Calculated properties

beta2-Na2ThF6 by CAM-B3LYP -> computed widest band gap in the vicinity of the Fermi level 12.42 eV, computed gap between the highest occupied and lowest unoccupied levels 12.42 eV
rhombohedral Hg2Zn3S3Se2 (R3m, no. 160), neutral selenium-on-sulfur antisite (Se(S)) (site 1 of 3), supercell size: 40 atoms by PBE0 -> computed widest band gap in the vicinity of the Fermi level 1.538 eV, computed gap between the highest occupied and lowest unoccupied levels 1.538 eV
monoclinic Ba9Ge4O (C2/m, no. 12) by HSE03 -> computed widest band gap in the vicinity of the Fermi level 0.324 eV, computed gap between the highest occupied and lowest unoccupied levels 0.324 eV
Cs3RbCd2Pb2 (Pm), Al substituting for Pb (8-fold site), 1 in 8 by M06-SX -> computed widest band gap in the vicinity of the Fermi level 0.518 eV, computed gap between the highest occupied and lowest unoccupied levels 0.518 eV, net spin magnetization integrated over the cell 1 μB, largest single-site spin moment (m_max) 0.082 μB
monoclinic KMnCl3 (P2_1/m, no. 11), neutral interstitial fluorine atom (F(i)), supercell size: 30 atoms by r2SCAN+rVV10 (remark: not the ground state) -> computed widest band gap in the vicinity of the Fermi level 1.861 eV, computed gap between the highest occupied and lowest unoccupied levels 0.059 eV
trigonal In8P5As3 (P3m1, no. 156), neutral indium vacancy (V(In)) (site 6 of 8), supercell size: 48 atoms by HISS (remark: doubtful: the moment doesn't fit the electron count, so bands are partly filled on this k-mesh) -> computed widest band gap in the vicinity of the Fermi level 0.328 eV, computed gap between the highest occupied and lowest unoccupied levels 0.000 eV, net spin magnetization integrated over the cell 2 μB, largest single-site spin moment (m_max) 0.470 μB
monoclinic Sc4InAl2N7 (Cm, no. 8) by RS-DDH -> computed widest band gap in the vicinity of the Fermi level 1.958 eV, computed gap between the highest occupied and lowest unoccupied levels 1.958 eV
Sr2TeI2 (P-3m1), Cl substituting for Te, 1 in 7 by DFT-r2SCAN -> computed widest band gap in the vicinity of the Fermi level 3.208 eV, computed gap between the highest occupied and lowest unoccupied levels 0.000 eV
orthorhombic Cs2PtP2 (Cmcm, no. 63), neutral interstitial helium atom (He(i)), supercell size: 30 atoms by DD-RSH-CAM -> computed widest band gap in the vicinity of the Fermi level 2.165 eV, computed gap between the highest occupied and lowest unoccupied levels 2.165 eV
trigonal AgAlS2 (P3m1, no. 156), tantalum replacing silver (Ta(Ag)), on 1 of 9 sublattice sites by HISS -> computed widest band gap in the vicinity of the Fermi level 1.169 eV, computed gap between the highest occupied and lowest unoccupied levels 0.000 eV, net spin magnetization integrated over the cell 4 μB, largest single-site spin moment (m_max) 1.638 μB; vs experimental value: undoped AgAlS2 (I-42d): band gap 3.13 eV (single crystal, room-temperature gap)
trigonal Hf3ZrS6Se2 (P3m1, no. 156), neutral hafnium vacancy (V(Hf)) (site 2 of 3), supercell size: 48 atoms by HISS -> computed widest band gap in the vicinity of the Fermi level 1.572 eV, computed gap between the highest occupied and lowest unoccupied levels 1.572 eV
rhombohedral Ga7Te10 (R32, no. 155), iron replacing tellurium (Fe(Te)) (site 1 of 5), on 1 of 20 sublattice sites by DFT-HSE06 -> computed widest band gap in the vicinity of the Fermi level 0.967 eV, computed gap between the highest occupied and lowest unoccupied levels 0.967 eV, net spin magnetization integrated over the cell 2 μB, largest single-site spin moment (m_max) 2.856 μB
Cu2MnSiS4 (I-42m) by RS-DDH -> computed widest band gap in the vicinity of the Fermi level 2.178 eV, computed gap between the highest occupied and lowest unoccupied levels 2.178 eV, largest single-site spin moment (m_max) 4.397 μB; vs experimental value: Cu2MnSiS4 (Pmn21): ordered moment 4.1 μB (for Mn, 2 K, neutron powder diffraction)
MnSe (Pmm2) by DFT-HSE06 -> computed widest band gap in the vicinity of the Fermi level 2.298 eV, computed gap between the highest occupied and lowest unoccupied levels 2.298 eV, largest single-site spin moment (m_max) 4.489 μB; vs experimental value: MnSe (NaCl type, Fm-3m): band gap 2.5 eV
trigonal RbMgBiCl6 (P312, no. 149), neutral interstitial lithium atom (Li(i)), supercell size: 27 atoms by DFT-PBEsol -> computed widest band gap in the vicinity of the Fermi level 1.974 eV, computed gap between the highest occupied and lowest unoccupied levels 0.887 eV
SnGe5 (P1), Si substituting for Sn (site 2 of 2), 1 in 6 by DFT-HSE06 -> computed widest band gap in the vicinity of the Fermi level 0.363 eV, computed gap between the highest occupied and lowest unoccupied levels 0.363 eV
orthorhombic Ag2GeS3 (Cmc2_1, no. 36), tin replacing germanium (Sn(Ge)), on 1 of 6 sublattice sites by DFT-HSE06 -> computed widest band gap in the vicinity of the Fermi level 1.620 eV, computed gap between the highest occupied and lowest unoccupied levels 1.620 eV; vs experimental value: undoped Ag2GeS3 (Cmc21): band gap 2.04 eV (powder, UV-vis diffuse reflectance)
triclinic Ga4Al3As7 (P1, no. 1) by DFT-HSE06 -> computed widest band gap in the vicinity of the Fermi level 1.964 eV, computed gap between the highest occupied and lowest unoccupied levels 1.964 eV
monoclinic Sr2Sb2O2S3 (C2/m, no. 12), neutral native oxygen interstitial (O(i)), supercell size: 27 atoms by DSH -> computed widest band gap in the vicinity of the Fermi level 2.258 eV, computed gap between the highest occupied and lowest unoccupied levels 2.258 eV; vs experimental value: undoped Sr2Sb2O2S3 (P21/c): band gap 2.44 eV (powder, diffuse reflectance)
trigonal Mg2Zn4SeTe5 (P3m1, no. 156) by vdW-DF3-opt2 -> computed widest band gap in the vicinity of the Fermi level 0.743 eV, computed gap between the highest occupied and lowest unoccupied levels 0.743 eV
BeCd4Te5 (Imm2), neutral Te vacancy (next to 1 Be), 30-atom cell by GW (G₀W₀@r2SCAN) -> computed widest band gap in the vicinity of the Fermi level 1.865 eV, computed gap between the highest occupied and lowest unoccupied levels 1.865 eV
cubic MgTiIrAl (F-43m, no. 216), thallium replacing aluminum (Tl(Al)), 12.5% Tl-doped by DD-RSH-CAM -> computed widest band gap in the vicinity of the Fermi level 1.259 eV, computed gap between the highest occupied and lowest unoccupied levels 1.259 eV
rhombohedral K2NaSbCl6 (R3, no. 146) by DFT-r2SCAN -> computed widest band gap in the vicinity of the Fermi level 3.661 eV, computed gap between the highest occupied and lowest unoccupied levels 3.661 eV
Pb2Cd6Se5Te3 (P1) by RS-DDH -> computed widest band gap in the vicinity of the Fermi level 1.487 eV, computed gap between the highest occupied and lowest unoccupied levels 1.487 eV